Calculations on monoclinic hafnium chloride HfCl₄ (#13) with PBE+D3(BJ) yield a volume of 27 Å³/atom. In the lab, it shows a volume of 27.35 Å³/atom (diffraction).
With PBE+D3(BJ), we obtain for t-BaF₄Sn (+2% uniaxial strain along [110]) a volume of 18 Å³/atom.
With PBEsol, we obtain for orthorhombic hafnium tantalum niobium nitride HfTaNbN₃ (#44) a volume of 11 Å³/atom.
Calculations on RuTiS4 (Cmmm) (at 7.5 GPa) with PBE yield a volume of 18 Å³/atom.
With SevenNet-0 (machine-learned potential), we obtain for trigonal AsIn₃P₂ (#156) (+1% biaxial strain in the (0001) plane) a volume of 28 Å³/atom.
Calculations on Nb3CrN4 (Imm2) (at 12 GPa) with PBEsol yield a volume of 10 Å³/atom.
Calculations on tetragonal Co-Ni-Al compound CoNi₄Al₅ (#123) with PBEsol yield a volume of 12 Å³/atom.
With PET-OMat-S (machine-learned potential), we obtain for trigonal AlGaNP (#156) (at 3 GPa) a volume of 16 Å³/atom.
With PBEsol, we obtain for tetragonal lead zinc telluride PbZnTe₂ (#140) (at 4 GPa) a volume of 25 Å³/atom.
Calculations on orthorhombic AgAs₂CuS₂ (#31) (+1% biaxial strain in the (001) plane) with MACE-MPA-0 (machine-learned potential) yield a volume of 22 Å³/atom.
With LDA, we obtain for tetragonal sodium copper oxide NaCuO (#139) (+1% biaxial strain in the (001) plane) a volume of 14 Å³/atom. When unstrained NaCuO (I4/mmm) is measured, the volume is 15.27 Å³/atom (diffraction).
With PBEsol, we obtain for orthorhombic GeO₈SiSn₂ (#65) (+2.4% uniaxial strain along [001]) a volume of 10 Å³/atom.
Calculations on tetragonal titanium vanadium oxide TiVO₄ (#119) (started as I-4m2) with PBE yield a volume of 11 Å³/atom.
Calculations on cubic ordered Cd₀.₇₅Hg₀.₂₅Te (#215) (-1% biaxial strain in the (001) plane) with LDA yield a volume of 33 Å³/atom.
With PBEsol, we obtain for orthorhombic ordered W₀.₅Mo₀.₅O₃ (#74) a volume of 14 Å³/atom.
With PBE, we obtain for monoclinic indium gallium aluminum oxide InGaAl₂O₆ (#8) (+1% uniaxial strain along [100]) a volume of 12 Å³/atom.
Calculations on monoclinic ordered Si₁.₅Ge₁.₅N₄ (#6) (-2.25% biaxial strain in the (001) plane) with MACE-MPA-0 (machine-learned potential) yield a volume of 11 Å³/atom.
Calculations on trigonal C₄Ge₂Hf₃Ta₃ (#156) with rev-vdW-DF2 yield a volume of 17 Å³/atom.
Calculations on monoclinic O₃PSn (#14) with PBE yield a volume of 21 Å³/atom.
Calculations on trigonal C₆HfSi₅ (#156) with PET-MAD-S 1.6 (machine-learned potential) yield a volume of 11 Å³/atom.
With PET-OMAD-S (machine-learned potential), we obtain for tetragonal barium mercury arsenide BaHg₂As₂ (#139) (+1.2% uniaxial strain along [110]) a volume of 26 Å³/atom.
With CHGNet 0.3.0+D3(BJ) (machine-learned potential), we obtain for orthorhombic BPS₄ (#23) (+3.6% biaxial strain in the (001) plane) (remark: doubtful: it relaxed to a cell whose proportions differ from the given one's by over 8%) a volume of 20 Å³/atom. Measurements on unstrained BPS4 (I222) find a volume of 22.15 Å³/atom (diffraction).
With MS2, we obtain for Li2GeMoO6 (R-3) a volume of 10 Å³/atom.
With PBE, we obtain for Sn3As4 (P-43m) a volume of 29 Å³/atom.
With PBE, we obtain for Ti2GeSi3 (C222) (-1.2% uniaxial strain along [001]) a volume of 15 Å³/atom.
Calculations on trigonal cadmium mercury sulfide Cd₂HgS₃ (#156) with Stillinger-Weber (force field) yield a volume of 25 Å³/atom.
Calculations on WCrO6 (P4cc) with PET-OMAD-S (machine-learned potential) yield a volume of 13 Å³/atom.
With PBEsol, we obtain for monoclinic Ag-In-Cu-Sn compound AgInCuSn (#6) (at 4.5 GPa) a volume of 19 Å³/atom.
Calculations on rhombohedral ordered InP₀.₈Sb₀.₂ (#160) (-2% biaxial strain in the (0001) plane) with PET-OMat-S (machine-learned potential) yield a volume of 27 Å³/atom.
Calculations on monoclinic Cd₃SSe₂ (#8) (-1.5% uniaxial strain along [001]) with MACE-MPA-0 (machine-learned potential) yield a volume of 29 Å³/atom.
Calculations on cubic potassium silver iron fluoride K₂AgFeF₆ (#225) with CHGNet 0.3.0 (machine-learned potential) yield a volume of 17 Å³/atom.
With SevenNet-0 (machine-learned potential), we obtain for MnSO4 (Cmcm) (+0.8% uniaxial strain along [010]) a volume of 13 Å³/atom. Experiment gives unstrained MnSO4 (Cmcm) a volume of 12.09 Å³/atom (diffraction).